DFT results

B1 zirconium(III) nitride, under an applied pressure of 5 GPa | DFT-PBEsol | electron-phonon coupling constant λ 0.666 | electrons' mean free path at 300 K 6.517 nm; vs experiment: ZrN (Fm-3m) at ambient pressure: electron–phonon coupling constant 0.67
NaCl-type indium(II) telluride, biaxial ε∥ = -2%, (111) plane | DFT (r2SCAN) (remark: doubtful) | energy relative to the unstrained cell 5.102 meV/atom
palladium (space group #225), under an applied pressure of 2 GPa | AM05 | volume 14 Å³ per atom; vs experiment: Pd (Fm-3m) at ambient pressure: volume 14.75 Å³/atom (diffraction)
zirconium ruthenium nitride (Zr2RuN) (space group #194) | DFT-PBEsol | lowest optical phonon at the zone centre (negative if imaginary) 50.17 cm⁻¹ | resistivity from phonons at 300 K (in the basal plane) 37.56 μΩ cm | resistivity from phonons at 300 K (along c) 55.17 μΩ cm | electron-phonon coupling constant λ 0.576 | electrons' mean free path at 300 K 6.699 nm
B2 MgSc (space group #221) | DFT-PBE | volume 23 Å³ per atom
GaYN2 (space group P-4m2) | HSE06@PBE | theoretical band gap 1.6 eV
tetragonal lanthanum carbide, uniaxial [110] strain of +2% | DFT-PBEsol | lattice constant a 3.920 Å | lattice constant c 6.523 Å | density 5.399 g/cm³ | mean distance to the nearest neighbour 1.734 Å | shortest distance from La to its first shell of neighbours 2.615 Å | longest distance from La to its first shell of neighbours 2.880 Å; vs experiment: unstrained LaC2 (CaC2 type, I4/mmm): density 5290 kg/m³; unstrained LaC2 (body-centred tetragonal, I4/mmm): a = 3.94, c = 6.572 Å
rock-salt InN (space group Fm-3m) | DFT (LDA) | formation energy 0.0 eV per atom; vs experiment: InN (wurtzite, P63mc): formation enthalpy -17.6 kJ/mol, or -0.0912 eV/atom (298 K)
Ga2AlN3 (space group I-4m2), -1% biaxial strain in the (001) plane | DFT-PBEsol | volume 11 Å³ per atom
BrKO3 (space group #160), under an applied pressure of 1.5 GPa | SevenNet-l3i5 (machine-learned potential) | volume 17 Å³ per atom; vs experiment: BrKO3 (R3m) at ambient pressure: volume 16.95 Å³/atom (diffraction)
MoNb2N3 (space group P-6m2) | DFT-PBEsol | formation energy -1.0 eV per atom
α-titanium (space group #194), under an applied pressure of 15 GPa | DFT-PBEsol | lattice constant a 2.793 Å | lattice constant c 4.431 Å | density 5.309 g/cm³ | mean distance to the nearest neighbour 2.740 Å | shortest distance from Ti to its first shell of neighbours 2.740 Å | longest distance from Ti to its first shell of neighbours 2.793 Å; vs experiment: Ti (P63/mmc) at ambient pressure: a = 2.951, c = 4.679 Å; Ti (hex, P63/mmc) at ambient pressure: density 4.51 g/cm³